LiCa3OsO6 (R-3c): calculated and measured properties

Lattice constant a
- calculated, vdW-DF-cx: 9.203 Å
- calculated, GGA-PBEsol: 9.187 Å
- calculated, r²SCAN+rVV10: 9.216 Å
- calculated, PBE+D3: 9.236 Å
- calculated, GGA-PBE: 9.332 Å
- calculated, revPBE: 9.432 Å
- calculated, PBE0: 9.263 Å
- calculated, HSE06+D3: 9.15 Å
- calculated, vdW-DF3-opt2: 9.222 Å
- calculated, LDA: 9.066 Å
- calculated, LAK: 9.336 Å
- calculated, r²SCAN: 9.252 Å
- calculated, r²SCAN+D3: 9.212 Å
- calculated, HSE: 9.264 Å
- expt.: 9.274 Å (290 K, diffraction)

Lattice constant c
- calculated, LAK: 10.83 Å
- calculated, r²SCAN0: 10.69 Å
- calculated, optB86b-vdW: 10.74 Å
- calculated, GGA-PBE: 10.82 Å
- calculated, GGA-PBEsol: 10.69 Å
- calculated, r²SCAN: 10.74 Å
- calculated, rev-vdW-DF2: 10.75 Å
- calculated, vdW-DF-cx: 10.72 Å
- calculated, r²SCAN+rVV10: 10.71 Å
- calculated, revPBE+D3: 10.7 Å
- calculated, PBE0: 10.74 Å
- calculated, LDA: 10.55 Å
- calculated, r²SCAN+D3: 10.7 Å
- calculated, HSE: 10.74 Å
- expt.: 10.78 Å (290 K, diffraction)

Volume
- calculated, BLYP: 12.82 Å³/atom
- calculated, GGA-PBE: 12.37 Å³/atom
- calculated, GGA-PBEsol: 11.84 Å³/atom
- calculated, BEEF-vdW: 12.6 Å³/atom
- calculated, HSE: 12.09 Å³/atom
- calculated, revPBE+D3: 11.97 Å³/atom
- calculated, HSEsol: 11.74 Å³/atom
- calculated, B3LYP: 12.47 Å³/atom
- calculated, PBE0: 12.09 Å³/atom
- calculated, LDA: 11.38 Å³/atom
- calculated, r²SCAN: 12.08 Å³/atom
- calculated, vdW-DF2: 12.98 Å³/atom
- calculated, RPBE: 12.87 Å³/atom
- calculated, rev-vdW-DF2: 12.04 Å³/atom
- expt.: 12.17 Å³/atom (290 K, diffraction)